First-principles data

rhombohedral gallium carbide (Ga4C3) (R-3m, #166) was studied in DFT-r2SCAN, where its density equals 6.06 g/cm³ and its E_coh per atom equals 4.42 eV atom⁻¹.
Within DFT-r2SCAN, a (010) slab of orthorhombic nickel platinum boride (Ni2PtB) (Pnma, #62) (remark: on (010), next to Ni) is found to have a final-state energy for H2O dissociation onto adjacent sites (r2SCAN) of -1.21 eV.
Within r2SCAN+rVV10, the monoclinic ZnBeSi2N4 (010) surface (Pc, #7) is found to have an ionization energy of 5.84 eV.
Within r2SCANh, triclinic Ag8Ga8TeSe7S8 (P1, #1) is found to have a theoretical band-gap energy (incl. SOC) of 1.76 eV, a density of 5.24 g/cm³ and a formation energy with respect to competing phases of 9 meV/atom.
Within r2SCAN, from the elastic constants, titanium aluminium carbide 312 MAX phase is found to have a polycrystalline longitudinal sound velocity of 9.09 km s⁻¹, a polycrystalline transverse sound velocity of 5.70 km s⁻¹ and a Debye temperature θD calculated from elastic constants of 800 K. As measured, it has a longitudinal speed of sound of 8880 m/s (312 MAX phase), a transverse speed of sound of 5.44 km/s (polycrystal, ultrasonic pulse-echo) and a Debye temperature of 760 K (from elastic constants, elastic measurements).
orthorhombic ScFe2BC (Cmcm, #63) was studied in DFT-r2SCAN, where its magnetic moment equals 0.00 μB/atom.
fluorite-type ytterbium difluoride (ISPIN = 1) was studied in PBE0, where its enthalpy of formation equals -3.93 eV atom⁻¹. As measured, YbF2 (Fm-3m) has a formation enthalpy of -1184 kJ/mol (298 K).
Within r2SCAN+rVV10, a (101) slab of orthorhombic barium lead telluride (Ba3PbTe4) (Pmmm, #47) is found to have a specific surface energy of 0.46 J/m2.
A (113) slab of monoclinic Ag5Au4Zn2 intermetallic (C2/m, #12) was studied in DFT-r2SCAN, where its specific surface energy equals 0.90 J/m2.
monoclinic strontium copper cobalt oxide (Sr7Cu8CoO16) (Cm, #8) was studied in r2SCAN+U (remark: the magnetic order is undecided), where its magnetic moment equals 0.09 μB/atom.
Within DFT-HSE06, monoclinic calcium iron rhenium oxide (CaFeReO6) (Pc, #7) is found to have a maximum local magnetic moment of 3.98 Bohr magnetons, a saturation magnetisation μ_0M_s of 0.00 T and an E(lowest non-FM order) − E(FM) of -32 meV per magnetic atom.
Within r2SCAN+rVV10, a neutral Mg vacancy in MgCdSe2 (I-42d) is found to have a net moment change per monovacancy (ΔM_vac) of 0.00 Bohr magnetons.
A (201) slab of tetragonal tantalum zinc boride (Ta4ZnB) (P4/nbm, #125) was studied in DFT-r2SCAN, where its E_vac − EF equals 4.08 eV.
monoclinic titanium selenide (Ti5Se) (C2/m, #12) was studied in DFT-r2SCAN, where its shear modulus G equals 38 GPa and its Young's modulus of elasticity equals 103 GPa.
A neutral O monovacancy in rhombohedral Sr6BiAl(BO3)6 (R-3, #148) was studied in DFT-r2SCAN, where its net moment change per monovacancy (ΔM_vac) equals 0.00 Bohr magnetons.
Within TASK, tetragonal praseodymium vanadate (I4_1/amd, #141) (remark: 4f levels left out) is found to have a theoretical TASK lowest direct band gap minus fundamental band gap of 0.00 eV.